CoGa3 (space group P42/mnm, No. 136), on the r2SCAN structure by RPA (remark: from ferromagnetic hcp Co) => formation energy -0.25 eV per atom [observed: formation enthalpy -118 kJ/mol (give or take 0.023, by high-temperature direct synthesis calorimetry)]
K3YF6 (space group P21/c) by PBE => highest phonon frequency as q → 0 including the nonanalytic term 445 cm^-1
Gd4GaSbS9 (space group Aea2, No. 41) by revPBE+D3 => total magnetic moment per atom 0.00 Bohr magnetons per atom
YFe3 (space group R-3m, No. 166) by vdW-DF3-opt2 => volume 14.5 Å³ per atom
Ga4SnSe7 (space group Pc, No. 7) by PBE => volume 28.2 Å³ per atom [observed: volume 26.25 Å³/atom (293 K, diffraction)]
zircon-type ScPO4 by RPBE => volume 11.2 Å³ per atom [observed: volume 10.43 Å³/atom (diffraction)]
Pb3(B3O7)(NO3) (space group Pnma) by HSE06 => volume 14.0 Å³ per atom [observed: volume 13.46 Å³/atom (293 K, diffraction)]
tetragonal spinel LiZnNbO4 (space group P4322, No. 95) by BLYP => static k value 20.8 [observed: static permittivity 15.6 (powder, microwave dielectric measurement)]